First-principles data

| compound | space group | case | theory | remark | result | experiment |
|---|---|---|---|---|---|---|
| MoSnS4 | P-3m1 | - | LDA (VWN) | - | density of states within about 0.2 eV of the Fermi level 0.232 states/eV per atom | - |
| cubic Laves phase Au$_{2}$Na | - | under uniaxial strain of -1.5% in the [110] direction | PBE | - | density of states within about 0.2 eV of the Fermi level 0.246 states/eV per atom; energy relative to the unstrained cell 1.359 meV/atom; uniaxial stress, positive in tension -1.368 GPa | - |
| Sn$_{2}$CGe | Pmm2 | - | PBE | - | density of states within about 0.2 eV of the Fermi level 0.453 states/eV per atom | - |
| CaCuP | P63/mmc | - | r2SCAN | - | density of states within about 0.2 eV of the Fermi level 0.106 states/eV per atom | - |
| Ru$_{2}$NiAl | Fm$\bar{3}$m | - | PBEsol | - | density of states within about 0.2 eV of the Fermi level 1.128 states/eV per atom; mean Fermi velocity 2.767 10⁵ m/s | - |
| Ta$_{2}$Ru$_{3}$Ni$_{3}$ | Pmmm | - | PBEsol | - | density of states within about 0.2 eV of the Fermi level 0.914 states/eV per atom | - |
| RhIrAl$_{2}$ | Fm$\bar{3}$m | - | r2SCAN | - | density of states within about 0.2 eV of the Fermi level 0.297 states/eV per atom; mean Fermi velocity 4.660 10⁵ m/s | - |
| CsCl-type RuAl | - | - | PBEsol | - | density of states within about 0.2 eV of the Fermi level 0.778 states/eV per atom; mean Fermi velocity 5.691 10⁵ m/s; shear modulus (Hill average) 115.0 GPa; Young's modulus (Hill average) 293.2 GPa; elastic constant C11 332.6 GPa; elastic constant C12 158.7 GPa | shear modulus = 106 GPa (polycrystal, experimental column of Table 8), Young's modulus = 267 GPa (B2) |
| CrNbSe$_{4}$ | - | 2D slab | PBEsol | - | density of states within about 0.2 eV of the Fermi level 0.444 states/eV per atom; spin polarisation near the Fermi level 10.18 %; largest spin moment on one atom 2.265 μB | - |
| ReSTe | R3m | - | r2SCAN+rVV10 | - | density of states within about 0.2 eV of the Fermi level 0.790 states/eV per atom; mean Fermi velocity 2.897 10⁵ m/s; shear modulus (Hill average) 19.54 GPa; Young's modulus (Hill average) 51.33 GPa; elastic constant C11 115.5 GPa; elastic constant C12 22.53 GPa | - |
| TiMo$_{7}$ | P2/m | +1.8% shear, axes [100] and [010] | AM05 | - | density of states within about 0.2 eV of the Fermi level 0.530 states/eV per atom; energy relative to the unstrained cell 2.077 meV/atom; shear stress 2.348 GPa | - |
| NiCo$_{2}$Si$_{3}$ | P4/mmm | in the unit cell of RuCo$_{2}$Si$_{3}$ | PBE | - | density of states within about 0.2 eV of the Fermi level 0.667 states/eV per atom | - |
| NiRu | R$\bar{3}$m | - | PBEsol | - | density of states within about 0.2 eV of the Fermi level 1.353 states/eV per atom; mean Fermi velocity 3.619 10⁵ m/s | - |
| ZrTiVN$_{3}$ | P3m1 | - | r2SCAN | - | density of states within about 0.2 eV of the Fermi level 0.483 states/eV per atom | - |
| PtSi | P6$_{3}$/mmc | - | r2SCAN | - | density of states within about 0.2 eV of the Fermi level 0.326 states/eV per atom; mean Fermi velocity 9.788 10⁵ m/s; energy relative to the Pnma structure 96.72 meV/atom | - |
| PtWTe4 | P2/m | - | LDA (VWN) | - | density of states within about 0.2 eV of the Fermi level 0.625 states/eV per atom | - |
| Ti$_{2}$TaPd$_{3}$Si$_{3}$ | Amm2 | +4.5% shear, axes [010] and [100] | LDA | - | density of states within about 0.2 eV of the Fermi level 0.507 states/eV per atom | - |
| Ta$_{3}$Mo$_{2}$ | Fmmm | in the unit cell of W$_{3}$Mo$_{2}$ | PBEsol | - | density of states within about 0.2 eV of the Fermi level 0.710 states/eV per atom | - |
| rhombohedral Sb | R$\bar{3}$m | [1$\bar{1}$00] axis strained by -2.25%, remaining dimensions unchanged | WC | doubtful | density of states within about 0.2 eV of the Fermi level 0.096 states/eV per atom | - |
| Ni$_{3}$Cu$_{3}$Sn$_{2}$ | R3m | at 5 GPa | r2SCAN | - | density of states within about 0.2 eV of the Fermi level 0.419 states/eV per atom | - |
| PbRuP$_{2}$ | R3m | at 6 GPa | revTPSS | - | density of states within about 0.2 eV of the Fermi level 0.581 states/eV per atom; mean Fermi velocity 4.745 10⁵ m/s | - |
| TiNb$_{3}$Ru$_{4}$ | Cmmm | under uniaxial strain of +1% in the [100] direction | PBEsol | - | density of states within about 0.2 eV of the Fermi level 1.030 states/eV per atom | - |
| Li3Zn | Fm-3m | - | LDA | - | density of states within about 0.2 eV of the Fermi level 0.440 states/eV per atom; mean Fermi velocity 7.481 10⁵ m/s; shear modulus (Hill average) 10.45 GPa; Young's modulus (Hill average) 27.98 GPa; elastic constant C11 32.05 GPa; elastic constant C12 27.20 GPa | - |
| TaMoS$_{4}$ | Pm | - | r2SCAN | - | density of states within about 0.2 eV of the Fermi level 0.401 states/eV per atom | - |